AgAuZn2 (space group Fm-3m) by DFT (r2SCAN) => volume 15.5 Å3/atom [observed: volume 15.60 Å³/atom (diffraction)]